DFT results

compound, space group, system, method, remark, result, lab value
anatase titanium dioxide, "I4₁/amd, no. 141", -, Buckingham (force field), -, E − E(Pnma) -242.8 meV/atom, -
zinc-blende chromium phosphide, -, -, MACE-MPA-0 (machine-learned potential), -, E − E(Pnma) 617.4 meV/atom, -
germanium difluoride, "Fm-3m, no. 225", -, PET-MAD-S 1.6 (machine-learned potential), doubtful: it includes the strain energy of another functional's geometry, E − E(Pnma) 248.5 meV/atom, -
SnSe, P63/mmc, -, LDA, doubtful: it includes the strain energy of another functional's geometry, E − E(Pnma) 65.84 meV/atom, -
platinum monogermanide, "F-43m, no. 216", -, GGA-PBEsol, doubtful: it includes the strain energy of another functional's geometry, E − E(Pnma) 393.9 meV/atom, -
zirconium dioxide, "C2/m, no. 12", -, GGA-PBEsol, doubtful: it includes the strain energy of another functional's geometry, E − E(Pnma) -114.2 meV/atom, -
cobalt arsenide, "P6₃mc, no. 186", -, GGA-PBEsol, -, E − E(Pnma) 390.6 meV/atom; Voigt-Reuss-Hill Poisson ratio ν_VRH 0.373; longitudinal acoustic velocity (polycrystalline average) 4.719 km s⁻¹; isotropic aggregate V_S 2.124 km s⁻¹; Θ_D (elastic) 294.2 K, "CoAs (orthorhombic MnP-type, Pnma): Debye temperature = 397 K (single crystal, calorimetric, heat capacity)"
LiTaO3, P4/mbm, -, r²SCAN, doubtful: it includes the strain energy of another functional's geometry, E − E(Pnma) -11.98 meV/atom, -
antimony(III) telluride, "Immm, no. 71", -, SevenNet-l3i5 (machine-learned potential), doubtful: it includes the strain energy of another functional's geometry, E − E(Pnma) 87.92 meV/atom, -
rock-salt germanium selenide, "Fm-3m, no. 225", -, r2SCAN+rVV10, doubtful: it includes the strain energy of another functional's geometry, E − E(Pnma) 48.89 meV/atom, -
FeB, Cmcm, -, WC, doubtful: it includes the strain energy of another functional's geometry, E − E(Pnma) 2.42 meV/atom, -
CaIrO3-type sodium magnesium fluoride, -, -, GGA-PBEsol, -, E − E(Pnma) 29.75 meV/atom, -
RuAs, P63/mmc, -, rSCAN, doubtful: it includes the strain energy of another functional's geometry, E − E(Pnma) 134.2 meV/atom, -
nickel germanide, "F-43m, no. 216", -, LDA (VWN), doubtful: it includes the strain energy of another functional's geometry, E − E(Pnma) 692.0 meV/atom, -
palladium monogermanide, "P6₃/mmc, no. 194", started as wurtzite, SCAN, doubtful: it includes the strain energy of another functional's geometry, E − E(Pnma) 363.4 meV/atom, -
CaCo₂O₄, "Cmcm, no. 63", -, r²SCAN, -, E − E(Pnma) 119.7 meV/atom, -